Calculated properties

Ti4PdS8 (I-4m2) by HSE06 → calculated electronic band gap 0.18 eV
monoclinic zirconia, Cd_Zr, 1 out of 8 by r2SCAN → calculated max. energy gap near E_F 3.752 eV, calculated energy gap between occupied and unoccupied states 0.051 eV; vs experiment: undoped ZrO2 (P21/c): band gap 5.5 eV
NbCrN (#129) by r²SCAN-L → N(E) within ~0.4 eV of E_F 0.399 states/eV per atom
CaScSe2 (#129) by HSE06 (remark: doubtful: it includes the strain energy of another functional's geometry) → heat of formation -1.92 eV per atom
t-lanthanum niobate, Re_Nb, 1 out of 8 by r²SCAN+rVV10 → substitutional energy 5.66 eV
CuGe (#194), Cu_Ge^{0}, 32-atom supercell by r2SCAN → N(E) within ~0.4 eV of E_F 0.311 states/eV per atom
Y2CrMnO6 (P21/c), neutral Cr-on-Y antisite, 40-atom cell, from the pure elements by r²SCAN+rVV10 (remark: not the ground state; doubtful: it includes the strain energy of another functional's geometry) → E_form 5.47 eV
Ca2Pd6Si (#166), Pb_Si, 1 out of 4 by MACE-MPA-0 (machine-learned potential) (remark: doubtful) → substitutional energy 2.66 eV